r2SCAN meta-GGA predicts that Au₃CsSe₂ in P3̄m1 has a mean atomic volume of 32 Å³ per atom. As measured, it has a volume of 29.64 Å³/atom (diffraction).

DFT (PBEsol) gives L12 Cu₃Al in Pm3̄m a mean atomic volume of 12 Å³ per atom.

PET-OMAD-S (machine-learned potential) predicts that half-Heusler yttrium platinum antimonide (at 1.5 gigapascals) has a mean atomic volume of 23 Å³ per atom. Experiment gives YPtSb (F-43m) at ambient pressure a volume of 23.05 Å³/atom (diffraction).

r2SCAN meta-GGA predicts that zinc-blende gallium(III) phosphide ((001) plane strained biaxially by +1.6%) has a mean atomic volume of 21 Å³ per atom. Experimentally, unstrained GaP (F-43m) has a volume of 20.24 Å³/atom (diffraction).